DFT results

According to anisotropic Eliashberg theory in r2SCAN, half-Heusler MgAuSn has a superconducting transition temperature from anisotropic Eliashberg theory with the r2SCAN functional of 0.0 K. According to anisotropic Eliashberg theory in r2SCAN, Ti2InC (space group P63/mmc) has a superconducting transition temperature from anisotropic Eliashberg theory with the r2SCAN functional of 0.0 K. Experiment gives it a superconducting temperature of 3.1 K. At the anisotropic Eliashberg theory in r2SCAN level, Li4Be2GeSi (space group P-6m2) shows a superconducting transition temperature from anisotropic Eliashberg theory with the r2SCAN functional of 0.0 K. At the anisotropic Eliashberg theory in r2SCAN level, Ba3SrPb3Si (space group Imm2) shows a superconducting transition temperature from anisotropic Eliashberg theory with the r2SCAN functional of 0.0 K. At the anisotropic Eliashberg theory in r2SCAN level, La2PBr2 (space group P-3m1) shows a superconducting transition temperature from anisotropic Eliashberg theory with the r2SCAN functional of 0.0 K. At the anisotropic Eliashberg theory in r2SCAN level, Ra3Au2 (space group P4/mbm) shows a superconducting transition temperature from anisotropic Eliashberg theory with the r2SCAN functional of 0.0 K. According to anisotropic Eliashberg theory in r2SCAN, Zr2Mo3Al (space group P63/mmc) has a superconducting transition temperature from anisotropic Eliashberg theory with the r2SCAN functional of 2.9 K. According to anisotropic Eliashberg theory in r2SCAN, YAlGe (space group P63/mmc) has a superconducting transition temperature from anisotropic Eliashberg theory with the r2SCAN functional of 0.0 K. According to anisotropic Eliashberg theory in r2SCAN, LaPt3Si (space group P4mm) has a superconducting transition temperature from anisotropic Eliashberg theory with the r2SCAN functional of 1.7 K. As measured, it has a superconducting temperature of 0.6 K. According to anisotropic Eliashberg theory in r2SCAN, BaTa2Nb2O6 (space group P4/mmm) has a superconducting transition temperature from anisotropic Eliashberg theory with the r2SCAN functional of 0.0 K. At the anisotropic Eliashberg theory in r2SCAN level, MgRhTe (space group F-43m) shows a superconducting transition temperature from anisotropic Eliashberg theory with the r2SCAN functional of 0.7 K. At the anisotropic Eliashberg theory in r2SCAN level, ThAl2Ge2 (space group P-3m1) shows a superconducting transition temperature from anisotropic Eliashberg theory with the r2SCAN functional of 1.1 K. According to anisotropic Eliashberg theory in r2SCAN, YRh3B2 (space group P6/mmm) has a superconducting transition temperature from anisotropic Eliashberg theory with the r2SCAN functional of 5.6 K. At the anisotropic Eliashberg theory in r2SCAN level, Mg3B4 (space group Immm) shows a superconducting transition temperature from anisotropic Eliashberg theory with the r2SCAN functional of 0.1 K. At the anisotropic Eliashberg theory in r2SCAN level, InTe (space group Fm-3m) shows a superconducting transition temperature from anisotropic Eliashberg theory with the r2SCAN functional of 3.4 K. In experiments on it, the superconducting temperature is 3.5 K (NaCl type, metastable, retained from high pressure, approximate). At the anisotropic Eliashberg theory in r2SCAN level, SrPtBi (space group Pnma) shows a superconducting transition temperature from anisotropic Eliashberg theory with the r2SCAN functional of 0.4 K. At the anisotropic Eliashberg theory in r2SCAN level, Li3MgSn4 (space group P4/mmm) shows a superconducting transition temperature from anisotropic Eliashberg theory with the r2SCAN functional of 1.3 K. According to anisotropic Eliashberg theory in r2SCAN, TiNb2CN2 (space group P-3m1) has a superconducting transition temperature from anisotropic Eliashberg theory with the r2SCAN functional of 26.4 K. At the anisotropic Eliashberg theory in r2SCAN level, ScTiTc2 (space group Fm-3m) shows a superconducting transition temperature from anisotropic Eliashberg theory with the r2SCAN functional of 5.2 K. According to anisotropic Eliashberg theory in r2SCAN, TiSiTe (space group P4/nmm) has a superconducting transition temperature from anisotropic Eliashberg theory with the r2SCAN functional of 0.0 K. At the anisotropic Eliashberg theory in r2SCAN level, ZrAlSi (space group Cmcm) shows a superconducting transition temperature from anisotropic Eliashberg theory with the r2SCAN functional of 0.9 K. According to anisotropic Eliashberg theory in r2SCAN, Nb2GeB2 (space group P-6m2) has a superconducting transition temperature from anisotropic Eliashberg theory with the r2SCAN functional of 0.6 K. At the anisotropic Eliashberg theory in r2SCAN level, Cs4Au7Sn2 (space group R-3m) shows a superconducting transition temperature from anisotropic Eliashberg theory with the r2SCAN functional of 0.4 K. At the anisotropic Eliashberg theory in r2SCAN level, AuTlPb (space group F-43m) shows a superconducting transition temperature from anisotropic Eliashberg theory with the r2SCAN functional of 2.3 K. According to anisotropic Eliashberg theory in r2SCAN, Li2ZnAl (space group F-43m) has a superconducting transition temperature from anisotropic Eliashberg theory with the r2SCAN functional of 0.0 K. According to anisotropic Eliashberg theory in r2SCAN, Li2CuSi2 (space group I41/amd) has a superconducting transition temperature from anisotropic Eliashberg theory with the r2SCAN functional of 0.0 K. According to anisotropic Eliashberg theory in r2SCAN, BaPtSb (space group P-6m2) has a superconducting transition temperature from anisotropic Eliashberg theory with the r2SCAN functional of 1.9 K. In experiments on it, the superconducting temperature is 1.64 K (by heat capacity, on single crystals). At the anisotropic Eliashberg theory in r2SCAN level, Li4CuBeSi2 (space group P-6m2) shows a superconducting transition temperature from anisotropic Eliashberg theory with the r2SCAN functional of 1.2 K. At the anisotropic Eliashberg theory in r2SCAN level, Ti2CN (space group R-3m) shows a superconducting transition temperature from anisotropic Eliashberg theory with the r2SCAN functional of 2.4 K. At the anisotropic Eliashberg theory in r2SCAN level, KNb4O5F (space group P4/mmm) shows a superconducting transition temperature from anisotropic Eliashberg theory with the r2SCAN functional of 0.0 K. At the anisotropic Eliashberg theory in r2SCAN level, Lu2RuZn (space group Fm-3m) shows a superconducting transition temperature from anisotropic Eliashberg theory with the r2SCAN functional of 0.0 K. At the anisotropic Eliashberg theory in r2SCAN level, ThCr2Si2-type YIr2Si2 shows a superconducting transition temperature from anisotropic Eliashberg theory with the r2SCAN functional of 0.1 K. When YIr2Si2 (P4/nmm) is measured, the superconducting temperature is 2.52 K (by heat capacity, on a polycrystal).